Within LAK, Ge7Se6Te (#12) (at 4.5 GPa) is found to have a cell volume per atom of 22.8 Å^3/atom.

Within LDA, CaCdAsI (#187) is found to have a cell volume per atom of 31.9 Å^3/atom.

ordered Si0.5Ge0.5 (#119) was studied in GFN1-xTB (tight binding), where its cell volume per atom equals 17.9 Å^3/atom.

Mg3ZnSe4 (Pm-3m) was studied in r2SCAN, where its cell volume per atom equals 20.1 Å^3/atom.

Within PBEsol, MgZnAsF (#187) is found to have a cell volume per atom of 18.6 Å^3/atom.

Ni2Cu3Al5 (#123) was studied in LDA, where its cell volume per atom equals 11.9 Å^3/atom.

Within PET-OMat-S (machine-learned potential), DyPtBi (#216) ((001) plane strained biaxially by -0.75%) is found to have a cell volume per atom of 25.3 Å^3/atom.

AgAl (Pm) (-1.5% biaxial strain in the (001) plane) was studied in PBEsol, where its cell volume per atom equals 16.0 Å^3/atom. Measurements on unstrained AgAl (R-3m) find a volume of 17.18 Å³/atom (diffraction).

Hg2Zn5S6Se (#160) was studied in PBE, where its cell volume per atom equals 22.4 Å^3/atom.

InB7N8 (#38) was studied in rev-vdW-DF2, where its cell volume per atom equals 10.0 Å^3/atom.

ordered VTa0.5Nb0.5O4 (#12) ((100) plane strained biaxially by +1.5%) was studied in PET-OMat-S (machine-learned potential), where its cell volume per atom equals 11.7 Å^3/atom.

corundum-type Cr2O3 (uniaxial [11-20] strain of +2.25%) was studied in CHGNet 0.3.0 (machine-learned potential), where its cell volume per atom equals 10.3 Å^3/atom. When unstrained Cr2O3 (R-3c) is measured, the volume is 9.64 Å³/atom (diffraction).

Within RPBE+D3, ordered In0.5Ga0.5Sb (#156) is found to have a cell volume per atom of 32.8 Å^3/atom.

ZnZrCSe (#156) was studied in r²SCAN+SOC, where its cell volume per atom equals 19.6 Å^3/atom.

Within PET-OMat-S (machine-learned potential), Sr2AlNbO6 (#123) is found to have a cell volume per atom of 12.5 Å^3/atom.

Within PBEsol, ordered Sn0.3125Ge0.4375Si0.25 (#156) is found to have a cell volume per atom of 25.5 Å^3/atom.

ordered Ga0.25Al0.75P0.75As0.25 (#160) (uniaxial [0001] strain of -1.2%) was studied in GFN1-xTB (tight binding), where its cell volume per atom equals 21.5 Å^3/atom.

Within vdW-DF2, ordered CdSe0.5Te0.5 (#160) ((0001) plane strained biaxially by +1.5%) is found to have a cell volume per atom of 37.0 Å^3/atom.

Hf3Zr3AlGe (#148) was studied in r2SCAN, where its cell volume per atom equals 20.5 Å^3/atom.

hexagonal BN (initial structure: P63/mmc) was studied in rev-vdW-DF2, where its cell volume per atom equals 8.9 Å^3/atom. In experiments on it, the volume is 9.04 Å³/atom (diffraction).

Within PET-OMat-S (machine-learned potential), CrNb3S6 (#182) ((10-10) plane strained biaxially by +0.5%) is found to have a cell volume per atom of 17.5 Å^3/atom.

In2CrO6 (#162) (uniaxial [0001] strain of +1.5%) was studied in PBEsol, where its cell volume per atom equals 11.2 Å^3/atom.

Ca3CdO4 (P4/mmm) was studied in PBEsol, where its cell volume per atom equals 13.4 Å^3/atom.

Within Tersoff (force field), B4 ZnO ((0001) plane strained biaxially by +3%) is found to have a cell volume per atom of 12.2 Å^3/atom. Measurements on unstrained ZnO (P63mc) find a volume of 11.80 Å³/atom (diffraction).